DFT results

Task: estimate the r2SCAN+D3(BJ) result for Hf2ZrTiS8 [Pm, No. 6] (remark: doubtful).
Answer: average electron effective mass 0.66 m0

Q: What does mBEEF give for EuAgBi [P63mc, No. 186]?
A: The enthalpy of formation is -0.71 eV per atom.

Q: What does rev-vdW-DF2 give for Cd5ZnSeS3Te2 [Cm, No. 8]?
A: The enthalpy of mixing ΔH_mix from the Cm end members Cd5ZnSe4Te2 and Cd5ZnS4Te2 is -1.033 meV/atom.

Q: What does PET-MAD-S 1.6 (machine-learned potential) give for Zr4TaAl [Amm2, No. 38]?
A: The enthalpy of formation is -0.11 eV per atom.

As measured, unstrained HgO (Imm2) has a volume of 16.13 Å³/atom (diffraction).
Task: estimate the r2SCAN+D4 result for cinnabar-type mercury(II) oxide (uniaxial strain ∥ [0001]: +0.8%).
Answer: V/N 16.4 Å^3/atom

Q: What does r2SCAN+rVV10 give for L12 CrPd3 (remark: not the ground state)?
A: The electronic DOS in a window of about ±0.2 eV centered on the Fermi energy is 1.354 states/eV per atom, the Fermi velocity averaged over the Fermi surface is 2.584 10⁵ m/s, the degree of spin polarisation around EF is 50.60 % and the largest local magnetic moment (spin contribution) is 3.427 μB.

Q: What does PBEsol give for Y2Sc2AlN5 [Immm, No. 71]?
A: The V/N is 12.1 Å^3/atom.

Task: estimate the optB88-vdW result for Au3NbSe2Te2 [Cmm2, No. 35] (remark: doubtful: it includes the strain energy of another functional's geometry).
Answer: enthalpy of formation -0.24 eV per atom